Simulation summary

We ran DFT-PBEsol on PdSeO4 [No. 15] and found that its density is 4.357 g/cm³, its mean distance to the nearest neighbour is 1.733 Å, its lattice constant a is 7.771 Å, its lattice constant b is 6.445 Å, its lattice constant c is 7.684 Å and its β of the conventional cell is 98.88 °. Experiment gives it a = 8.171, b = 5.286, c = 8.115 Å (single crystal, single-crystal X-ray diffraction, on the paper's own axes).
When Cu3S2 [R32] is calculated with DFT-r2SCAN, the density is 5.598 g/cm³, the mean distance to the nearest neighbour is 2.312 Å, the lattice constant a is 5.924 Å, the lattice constant c is 7.459 Å and the mean distance from the Cu site to its 8 nearest neighbours is 2.497 Å.
When TlVOBr3Cl [No. 1] is calculated with r2SCAN+rVV10, the density is 5.265 g/cm³, the mean distance to the nearest neighbour is 2.285 Å, the lattice constant b is 6.504 Å and the mean distance from the Tl site to its 14 nearest neighbours is 3.561 Å.
We ran DFT-r2SCAN on SrSnP2O8 [No. 12] and found that its density is 4.117 g/cm³, its mean distance to the nearest neighbour is 1.658 Å, its lattice constant a is 8.075 Å, its lattice constant b is 5.260 Å, its lattice constant c is 7.538 Å and its β of the conventional cell is 93.50 °. In experiments on SrSnP2O8 (C2/c), the density is 4.146 g/cm³ (single crystal, 298 K, X-ray density, single-crystal X-ray diffraction).